First-principles data

With HSE06, we obtain for orthorhombic La₂O₆ScY in Amm2 (under 10 GPa) a computed Eg (direct) of 5.188 eV.
Calculations on trigonal ordered W₀.₅Mo₀.₅Se₀.₅Te₁.₅ in P3m1 with r2SCAN+rVV10 yield a computed Eg (direct) of 0.704 eV.
Calculations on rhombohedral Cs₂FH in R-3m (uniaxial strain ε = +2.4% along [0001]) with PBEsol yield a computed Eg (direct) of 3.251 eV.
Calculations on rhombohedral ordered Mg₀.₅Cd₀.₅S₀.₅Te₀.₅ in R3m with revPBE yield a computed Eg (direct) of 0.817 eV.
With PBEsol, we obtain for In3Al2P5 in R3m (+2.4% uniaxial strain along [0001]) a computed Eg (direct) of 0.969 eV. Experiment gives In3Al2P5 (alloy, P63mc) a band gap of 2.23 eV (nanostructure, 300 K, photoluminescence).
Calculations on monoclinic ordered Sn₀.₅Ge₀.₅Se in Pm with PBEsol0 (remark: doubtful: the step to a band edge, which was taken from another method's bands, may not hold here) yield a computed Eg (direct) of 0.971 eV.
Calculations on monoclinic NbO₈ScTaY in P2 (-3.6% strain along the [001] axis, no transverse cell relaxation) with LAK yield a computed Eg (direct) of 4.494 eV.
With PBEsol, we obtain for monoclinic GeN₄Sn₂ in P2₁/m (uniaxial strain ε = +1.5% along [001]) a computed Eg (direct) of 0.493 eV.
Calculations on ScBa2TaO6 in Amm2 with AM05 yield a computed Eg (direct) of 1.655 eV. When ScBa2TaO6 (Fm-3m) is measured, the band gap is 4.66 eV (powder, diffuse reflectance).
With HSE06@PBE, we obtain for monoclinic Al₂GaN₃ in Cm ((010) in-plane biaxial strain of +1.5%) a computed Eg (direct) of 4.483 eV. As measured, Al2GaN3 (alloy, P63mc) has a band gap of 4.87 eV (film, optical transmittance and reflectance).
With PBE, we obtain for rhombohedral ordered AlAs₀.₅P₀.₅ in R3m ((11-20) in-plane biaxial strain of +1.5%) a computed Eg (direct) of 1.870 eV.
Calculations on monoclinic NaOH in P21/m (-1% uniaxial strain along [100]) with PBE yield a computed Eg (direct) of 2.877 eV.
Calculations on Al4TeSeS2 in P3m1 with GW (G₀W₀@PBE) yield a computed Eg (direct) of 2.111 eV.
With r2SCAN, we obtain for orthorhombic Bi₂GeSe₂Te₂ in Pmm2 a computed Eg (direct) of 0.202 eV.
Calculations on trigonal AlBN₂ in P3m1 with GW (G₀W₀@PBE) yield a computed Eg (direct) of 6.330 eV.
Calculations on cubic MgO in Fm-3m (uniaxial strain ε = -2.4% along [111]) with r2SCAN yield a computed Eg (direct) of 5.761 eV. Measurements on unstrained MgO (rocksalt, Fm-3m) find a band gap of 7.77 eV (300 K).
With PBE0@PBE, we obtain for tetragonal Al₂LaO₆Y in P4/mmm a computed Eg (direct) of 5.792 eV.
With HSE03, we obtain for brookite (O₂Ti) a computed Eg (direct) of 3.507 eV. In experiments on it, the band gap is 3.0 eV (brookite).
With HSE06, we obtain for SnHfO3 in R-3 (+3% biaxial strain in the (0001) plane, other dimensions held) a computed Eg (direct) of 4.340 eV.
With HSE06, we obtain for O3-NaRhO2 in R-3m (+1.5% biaxial strain in the (0001) plane, other dimensions held) a computed Eg (direct) of 3.443 eV. Experimentally, unstrained NaRhO2 (R-3m) has a band gap of 1.8 eV (298 K, UV-vis diffuse reflectance).
With r2SCAN, we obtain for tetragonal AsBaFZn in P4/nmm (-2.4% strain along the [100] axis, no transverse cell relaxation) a computed Eg (direct) of 0.558 eV.
With PBE0@PBE, we obtain for monoclinic GeN₈Si₄Zr in Pm a computed Eg (direct) of 4.722 eV.
With HSE06@PBE, we obtain for rhombohedral ordered NaTa₀.₅Nb₀.₅O₃ in R3 (+3% (0001) biaxial strain, out-of-plane dimension fixed) a computed Eg (direct) of 4.518 eV.
Calculations on tetragonal CaO₃Ti in P4mm with HSE06 yield a computed Eg (direct) of 4.469 eV. Experiment gives CaO3Ti (orthorhombic perovskite, Pnma) a smallest direct gap of 3.5 eV (Gamma-Gamma, approximate).